We ran PET-OMAD-S (machine-learned potential) on hcp Ta (P63/mmc) and found that its volume is 18.2 Å^3/atom. Experimentally, Ta (P-421m) has a volume of 18.41 Å³/atom (diffraction).

We ran PET-OMAD-S (machine-learned potential) on MoZrTi2Si4 (Pm, No. 6) (uniaxial strain ∥ [001]: -2%) and found that its volume is 14.8 Å^3/atom.

We ran DFT (PBE) on BiTlCs2Br6 (Fm-3m, No. 225) (-2.4% (001) biaxial strain) and found that its volume is 42.4 Å^3/atom.

When Cu6Hg3As4S12 (R3) (-1% uniaxial strain along [0001]) is calculated with PET-MAD-S 1.6+D3(BJ) (machine-learned potential), the volume is 19.9 Å^3/atom. As measured, unstrained Cu6Hg3As4S12 (R3) has a volume of 20.43 Å³/atom (diffraction).

We ran PET-OMAD-S (machine-learned potential) on Pb5AgLa (P4/mmm, No. 123) and found that its volume is 29.0 Å^3/atom.

When SnPbCs2Cl6 (P4/mmm, No. 123) is calculated with DFT (PBE), the volume is 36.8 Å^3/atom.

We ran DFT (PBE) on Mn (manganese metal) (Fm-3m, No. 225) (at p = 2 GPa) (remark: doubtful) and found that its volume is 10.7 Å^3/atom. As measured, Mn (I-43m) at ambient pressure has a volume of 12.21 Å³/atom (298 K, diffraction).

We ran GFN1-xTB (tight binding) on InP (indium(III) phosphide) (R-3m, No. 166) (at p = 12 GPa) and found that its volume is 23.7 Å^3/atom. As measured, InP (F-43m) at ambient pressure has a volume of 25.41 Å³/atom (diffraction).

We ran MACE-MPA-0 (machine-learned potential) on zinc-blende iron mononitride (F-43m, No. 216) (at p = 12 GPa) and found that its volume is 8.7 Å^3/atom. Experimentally, FeN (F-43m) at ambient pressure has a volume of 9.99 Å³/atom (diffraction).

When Pb2Ni3La (P6/mmm, No. 191) is calculated with DFT (PBE), the volume is 20.3 Å^3/atom.

When AlCu2Ni (R-3m, No. 166) (uniaxial strain ∥ [0001]: +2.25%) is calculated with MACE-MPA-0 (machine-learned potential), the volume is 12.6 Å^3/atom.

When Na3As (trisodium arsenide) (Fm-3m, No. 225) is calculated with PET-OMat-S (machine-learned potential), the volume is 23.2 Å^3/atom. In the lab, Na3As (P63/mmc) shows a volume of 25.17 Å³/atom (diffraction).

When cubic double perovskite Sr2MgTeO6 is calculated with LAK, the volume is 12.6 Å^3/atom.

We ran PET-MAD-S 1.6 (machine-learned potential) on WTaN2 (Imm2, No. 44) (+1.5% (001) biaxial strain) and found that its volume is 10.6 Å^3/atom.

When MoIrO5 (Amm2, No. 38) (+0.8% (001) biaxial strain) is calculated with DFT (PBEsol), the volume is 13.1 Å^3/atom.

When HfNb5N6 (P-6m2) is calculated with DFT (PBEsol), the volume is 10.6 Å^3/atom.

When YCo2NiO6 (Cmcm) is calculated with PBE+U, the volume is 11.5 Å^3/atom.

We ran SevenNet-0 (machine-learned potential) on MoVGe4 (P2_1/m, No. 11) (uniaxial strain ∥ [100]: -1%) and found that its volume is 15.8 Å^3/atom.

When Ga2SrAs2 (P2_1/c, No. 14) (-2% (001) biaxial strain) is calculated with DFT (PBEsol), the volume is 23.0 Å^3/atom.

When SrHfCu8Ge2 (Cmmm) (-0.8% biaxial strain in the (010) plane) is calculated with DFT (PBEsol), the volume is 14.5 Å^3/atom.

When Mn2YBaO5 (P4/mmm, No. 123) is calculated with PET-OMat-S (machine-learned potential) (remark: not the ground state), the volume is 13.7 Å^3/atom. In experiments on Mn2YBaO5 (P4/nmm), the volume is 13.08 Å³/atom (diffraction).

We ran DFT (PBEsol) on BaS (barium sulphide) (P6_3/mmc, No. 194) and found that its volume is 31.8 Å^3/atom. Measurements on BaS (Fm-3m) find a volume of 32.58 Å³/atom (diffraction).

We ran PET-OMat-S (machine-learned potential) on In4ZnMgO8 (F-43m, No. 216) and found that its volume is 13.3 Å^3/atom.

We ran DFT (PBEsol) on HfAl2CaO6 (Imm2, No. 44) and found that its volume is 9.9 Å^3/atom.

We ran DFT (PBEsol) on InGa3N4 (P3m1) and found that its volume is 12.4 Å^3/atom.

We ran MACE-MPA-0 (machine-learned potential) on GaFe2 (Cmmm, No. 65) (at p = 12 GPa) and found that its volume is 12.1 Å^3/atom.

When h-Al2Ti (uniaxial strain ∥ [010]: +2%) is calculated with DFT (PBE), the volume is 16.1 Å^3/atom. Experimentally, unstrained Al2Ti (Cmmm) has a volume of 16.09 Å³/atom (diffraction).

When Zr2GeSiO8 (P-4m2, No. 115) (+1.5% (100) biaxial strain) is calculated with rigid-ion Morse (force field), the volume is 25.7 Å^3/atom.

When Rb2S3 (Cmc21) is calculated with PET-MAD-S 1.6 (machine-learned potential), the volume is 30.6 Å^3/atom. Experiment gives it a volume of 30.28 Å³/atom (diffraction).

We ran DFT (PBE) on Pb3C2Ge (I-4m2, No. 119) and found that its volume is 23.7 Å^3/atom.

When CoIrSi4 (P4/mmm, No. 123) is calculated with PET-OMat-S (machine-learned potential), the volume is 14.2 Å^3/atom.

We ran DFT (PBE) on HfTaMoC3 (C2/m) and found that its volume is 11.3 Å^3/atom.